formula; symmetry; system; theory; result; observed
Hf2CN; C2/m, no. 12; at 1.5 GPa; PBEsol; density of states within about 0.2 eV of the Fermi energy 0.223 states/eV per atom; -
ZrW2; Fd-3m, no. 227; -; optB88-vdW; volume per atom 18.6 Å³/atom; volume = 18.36 Å³/atom (diffraction)